Simulation summary

GdGe15Te31I (space group P1); r2SCAN+rVV10 (remark: the magnetic order is undecided); largest atomic moment 7.03 μB; magnetisation 0.05 T; lead of parallel spins over the best other order 0.0 meV per magnetic atom
BaMgF4 (space group Cmc21); r2SCAN+rVV10; theoretical band gap 8.04 eV; vs experiment: optical gap = 9.5 eV (absorption onset from transmission and excitation spectra)
Ni2Cd3Ge (space group Fd-3m); r2SCAN+rVV10; shear modulus 51 GPa; Young's modulus 134 GPa
Pr6Dy9H4O15F11 (space group Amm2); HSE06 hybrid DFT (remark: 4f levels left out); theoretical least direct gap 3.71 eV; theoretical band gap with spin-orbit coupling 3.69 eV
TiO2 (space group Pbcn); r2SCAN meta-GGA; density 4.28 g/cm³; energy above competing phases 16 meV/atom; cohesive energy 6.77 eV/atom; vs experiment: TiO2 (rutile, P42/mnm): density = 4.25 g/cm³ (synthetic), cohesive energy = 6.6 eV per atom
Ba2AgPb2AsTe3 (space group P-6m2); r2SCAN+rVV10; density 6.83 g/cm³; cohesive energy 3.68 eV/atom
Ta3O6N (space group Pa-3), (100) facet; r2SCAN meta-GGA; surface energy 0.78 J/m²
NaCdAlAs2 (space group Cmc21); HSE06 hybrid DFT; theoretical band gap 1.17 eV
ZnTa3S6 (space group P63/mcm), (0001) facet; DFT (PBEsol); surface energy 0.47 J/m²
BeAl2Si2O8 (space group I41/acd); r2SCAN meta-GGA; volume 8.7 Å³ per atom
CaFe3O(PO4)3 (space group P21/m), (100) surface; r2SCAN+U; ionization energy 7.45 eV
TiNb5Ge6Sb5Te (space group P4mm); r2SCAN meta-GGA; volume 19.2 Å³ per atom
CuAlO2 (space group P41212); HSE06 hybrid DFT; formation energy -2.05 eV per atom
CuMg2GaSe4 (space group I-42m), (101) surface; r2SCAN meta-GGA; surface energy 0.54 J/m²
Cd2P5 (space group F-43m), neutral Cd vacancy; r2SCAN meta-GGA; change of the net moment by a vacancy 0.00 μB
Bi8Ti16O43 (space group P1); r2SCAN meta-GGA; formation energy -2.75 eV per atom